Calculated properties

## hausmannite (Mn3O4)
r2SCAN+U results
pressure coefficient of the band gap dE_g/dP: -16.2 meV/GPa
theoretical volumetric deformation potential of the energy gap: 2.27 eV
theoretical hydrostatic deformation potential of the lowest direct gap (dE/d ln V): 2.23 eV
logarithmic volume derivative of the magnetic moment: 0.19
inverse volume compressibility: 140 GPa
experimental value: bulk modulus 132.6 GPa (synchrotron X-ray diffraction to 7.2 GPa)

## ErPd2Ge (space group Pnma, orthorhombic)
DFT (r2SCAN) results
average Bader charge of Er: 1.69 e
average Bader charge of Pd: -0.77 e
average Bader charge of Ge: -0.15 e